Simulation summary

We ran r2SCAN+U on Gd3TiO6 (R-3) and found that its max. atomic moment is 6.84 μ_B, its spontaneous magnetization is 0.00 T and its lowest energy among non-FM spin configurations, referenced to FM is -11 meV per magnetic atom.

When Bi2Fe4O9 (R-3c) is calculated with r2SCAN meta-GGA, the max. atomic moment is 3.83 μ_B, the spontaneous magnetization is 0.00 T and the lowest energy among non-FM spin configurations, referenced to FM is -270.3 meV per magnetic atom. In the lab, Bi2Fe4O9 (Pbam) shows an ordered moment of 3.52 μB (single crystal, for Fe, 15 K, single-crystal neutron diffraction).